1. tetragonal TiRu$_2$Al (P4/mmm): DFT (PBEsol) atomic volume 13.7 Å3/atom
2. trigonal PtSSe (P3m1): r²SCAN+D3(BJ) atomic volume 19.8 Å3/atom
3. tetragonal VFe$_6$Ir (P4/mmm): DFT (r2SCAN) (remark: doubtful) atomic volume 12.4 Å3/atom
4. tetragonal Tl$_2$VSCl$_5$ (I4mm), +2% biaxial strain parallel to (001): hybrid DFT (HSE06) atomic volume 27.1 Å3/atom
5. triclinic C$_{10}$H$_5$ClS$_3$ (P-1): r²SCAN+D3(BJ) atomic volume 13.2 Å3/atom
6. Sc4SiGeS2 (P2/m): MACE-MPA-0 (machine-learned potential) atomic volume 19.2 Å3/atom
7. Ruddlesden–Popper K$_2$SrTa$_2$O$_7$, uniaxial strain ε = -3% along [110]: DFT (r2SCAN) atomic volume 14.2 Å3/atom [measured: unstrained K2SrTa2O7 (I4/mmm): volume 14.42 Å³/atom (diffraction)]
8. rhombohedral SrMg$_2$P$_2$O$_8$ (R3m): DFT (r2SCAN) atomic volume 11.1 Å3/atom
9. monoclinic Ag$_2$HfS$_2$Se (C2/m), uniaxial strain ε = +2% along [010]: DFT (PBEsol) atomic volume 21.8 Å3/atom
10. Ba2SnGeO6 (P4/mmm): DFT (r2SCAN) atomic volume 13.1 Å3/atom
11. hexagonal YPt$_3$B$_2$ (P6/mmm): hybrid DFT (HSE06) atomic volume 14.0 Å3/atom
12. monoclinic SrZn$_2$Sn$_2$ (P2$_1$/m): OFR2 atomic volume 23.6 Å3/atom
13. γ-CuTi-type TiAg, uniaxial strain ε = +1.6% along [110]: EAM (force field) atomic volume 17.7 Å3/atom [measured: unstrained TiAg (P4/mmm): volume 17.17 Å³/atom (diffraction)]
14. orthorhombic RhCu$_2$ (Cmcm): MACE-MPA-0 (machine-learned potential) atomic volume 12.8 Å3/atom
15. tetragonal bismuth titanate: rev-vdW-DF2 atomic volume 12.6 Å3/atom [measured: Bi4Ti3O12 (Fmmm): volume 12.97 Å³/atom (diffraction)]
16. InAlTe2 (I-42d): DFT (PBEsol) atomic volume 31.8 Å3/atom
17. monoclinic InFeI$_3$ (C2/m): rev-vdW-DF2 atomic volume 38.0 Å3/atom
18. tetragonal V$_3$PdCu (I4mm), -3% biaxial strain parallel to (001): DFT (PBEsol) atomic volume 12.7 Å3/atom
19. triclinic C$_{12}$H$_{14}$Cl$_2$N$_2$O$_8$ (P-1): rVV10 atomic volume 10.0 Å3/atom [measured: volume 10.17 Å³/atom (120 K, diffraction)]
20. orthorhombic ordered Sn$_{0.25}$Si$_{0.25}$Ge$_{0.5}$ (Amm2): PET-OMat-S (machine-learned potential) atomic volume 25.8 Å3/atom
21. hexagonal FeNi$_5$ (P-62m): PET-OMat-S (machine-learned potential) atomic volume 10.9 Å3/atom
22. monoclinic MnAg$_8$Cu$_2$ (C2/m): PET-OMat-S (machine-learned potential) atomic volume 16.5 Å3/atom
23. orthorhombic antimony trioxide (Pccn): optB88-vdW atomic volume 16.7 Å3/atom [measured: volume 16.56 Å³/atom (diffraction)]
24. monoclinic AgSnBi$_2$Te$_4$ (P2/m), under 8 GPa: r²SCAN-L atomic volume 27.7 Å3/atom
25. orthorhombic Mg$_4$Sn$_3$ (Immm), under 1.5 GPa: HISS atomic volume 22.6 Å3/atom
26. S (Pnnm), +1.5% biaxial strain in the (001) plane: rev-vdW-DF2 atomic volume 25.9 Å3/atom [measured: unstrained S (Pnnm): volume 26.05 Å³/atom (diffraction)]
27. tetragonal SnGe$_9$Si$_2$ (P-4m2): PET-OMAD-S (machine-learned potential) atomic volume 23.1 Å3/atom
28. LiYRhSb (F-43m): SevenNet-0 (machine-learned potential) atomic volume 18.5 Å3/atom
29. rhombohedral In$_7$P$_4$As$_3$ (R3m), R3m ordering, 29% unlike pairs: SevenNet-l3i5 (machine-learned potential) atomic volume 27.8 Å3/atom
30. triclinic C$_2$H$_6$N$_{10}$O$_2$ (P-1), under 3 GPa: HSE06+D3 atomic volume 8.0 Å3/atom [measured: C2H6N10O2 (P-1) at ambient pressure: volume 8.77 Å³/atom (298 K, diffraction)]
31. monoclinic PtPdNi$_2$SiGe$_3$ (Pm), uniaxial strain ε = -1.6% along [001]: SevenNet-l3i5 (machine-learned potential) atomic volume 14.8 Å3/atom
32. trigonal Rb$_2$TcF$_6$ (P-3m1): DFT (r2SCAN) atomic volume 16.1 Å3/atom [measured: volume 16.21 Å³/atom (200 K, diffraction)]